intermetallic CaMgAl2 [Fm-3m, no. 225] was studied in SevenNet-l3i5 (machine-learned potential), where its bulk elastic modulus equals 45 GPa.
Within GGA-PBEsol, the copper thallium telluride CuTlTe2 [I-42d, no. 122] (-1.5% biaxial strain in the (001) plane, other dimensions held) is found to have a lowest zone-center optical phonon frequency (negative if imaginary) of 33.87 cm-1.
Measurements on LaFeO3 (Pnma) find a volume of 12.10 Å³/atom (50 K, diffraction). rhombohedral LaFeO3 [R-3c, no. 167] was studied in GGA-PBEsol (remark: doubtful), where its V/N equals 11.2 Å³/atom.
Within PET-OMAD-S (machine-learned potential), In3GaN2SbP [Cm] is found to have a Hill shear modulus of 29.46 GPa, an isotropic Young's modulus in the Voigt–Reuss–Hill (VRH) scheme of 78.70 GPa, a polycrystalline Poisson's ratio ν (Hill average) of 0.336, an empirically predicted hardness HV of 4.448 GPa, a vL (polycrystal) of 4.454 km s⁻¹ and a transverse sound velocity vt of the polycrystalline aggregate of 2.214 km s⁻¹.
Within GGA-PBEsol, intermetallic MgTiRhTl [F-43m, no. 216] is found to have a bulk elastic modulus of 127 GPa.
the niobium ruthenium germanide NbRuGe [P-6m2, no. 187] was studied in PET-MAD-S 1.6 (machine-learned potential), where its bulk elastic modulus equals 190 GPa.
the magnesium zinc oxide MgZn2O3 [P-3m1, no. 164] was studied in LAK (remark: doubtful: it includes the strain energy of another functional's geometry), where its ΔHf equals -2.10 eV per atom.
Cd5HgZn2Te8 [P3m1] was studied in r2SCAN meta-GGA (remark: without LO-TO splitting), where its highest Γ-point phonon frequency equals 185 cm-1.
intermetallic Ta2NbAu6Ga3 [Cmmm, no. 65] was studied in r2SCAN meta-GGA, where its V/N equals 17.1 Å³/atom.
Within SevenNet-0 (machine-learned potential), Li2NaNbSe4 [I-42m] (remark: doubtful: the cells may differ in a second way, such as a distortion that only some of them made, so their differences needn't come from the stated change; without LO-TO splitting) is found to have a highest Γ-point phonon frequency of 308 cm-1.
the gallium aluminum nitride GaAlN2 [R-3m, no. 166] (+1.5% uniaxial strain along [0001]) was studied in MACE-MPA-0 (machine-learned potential), where its strain-induced change in total energy equals 3.078 meV/atom and its uniaxial stress (tension positive) equals 7.292 GPa.
Within SevenNet-0 (machine-learned potential), the strontium tin sulfide SrSn3S4 [R-3m, no. 166] is found to have a V/N of 25.9 Å³/atom.